Simulation summary

| Formula | Symmetry | System | Functional | Remark | Result | experiment |
|---|---|---|---|---|---|---|
| tetragonal MnAlSi | No. 129 | (001) facet, 5.7 Å film | PBEsol | - | E_surf 1.8 J m-2 | - |
| Cd4S3Se | Pmn21 | (010) surface, 14.4 Å film | HISS | doubtful: it includes the strain energy of another functional's geometry | E_surf 0.4 J m-2 | - |
| monoclinic barium pyrovanadate | No. 12 | Pb replacing Ba, 1 in 6 | HSE06 | - | calculated max. energy gap near E_F 4.166 eV; calculated ε(lowest unoccupied) − ε(highest occupied) 4.166 eV | undoped Ba2V2O7 (P-1): band gap = 3.09 eV (powder, UV-visible absorption edge) |
| tetragonal BaCu2P2 | No. 129 | - | PBEsol+D3(BJ) | doubtful: it includes the strain energy of another functional's geometry | formation energy per atom -0.6 eV/atom | - |
| monoclinic HfCo4Zn8 | No. 12 | neutral H interstitial defect, 26-atom cell | BEEF-vdW | - | density of states within about 0.4 eV of the Fermi energy 0.670 states/eV per atom; spin polarisation in the vicinity of the Fermi level -32.99 %; net magnetic moment of the simulation cell (spin only) 8.159 Bohr magnetons; maximum site-projected spin moment 1.133 Bohr magnetons | - |
| tetragonal Au4Cu | No. 139 | In replacing Au (next to 8 Au and 4 Cu), 1 in 20 | r²SCAN | doubtful: the k-mesh, or the interpolation on it, may be too coarse | density of states within about 0.4 eV of the Fermi energy 0.266 states/eV per atom | - |
| melilite-type Ba2CoSi2O7 | - | Ni replacing Co, 1 in 4 | HSE06 | - | maximum site-projected spin moment 2.708 Bohr magnetons | - |
| Zr2Pd9Ga | P4/mmm | Hf substituting for Zr, 1 in 4 | vdW-DF2 | - | density of states within about 0.4 eV of the Fermi energy 0.298 states/eV per atom | - |
| monoclinic CoAl2Si2 | No. 12 | - | HSE06 | - | calculated E_g 0.0 eV | - |
| LiPoO2Br | P21/m | (010) surface, 8.2 Å film | HSE06 | - | ionization potential 7.2 eV | - |
| orthorhombic Y2Ga6As3N5 | No. 38 | - | PET-MAD-S 1.6 (machine-learned potential) | - | bulk modulus 114 GPa | - |
| orthorhombic In8P5As2Sb | No. 38 | neutral antisite P on the In sublattice (site 4 of 4), 32-atom cell | HSE06 | - | calculated ε(lowest unoccupied) − ε(highest occupied) 0.000 eV | - |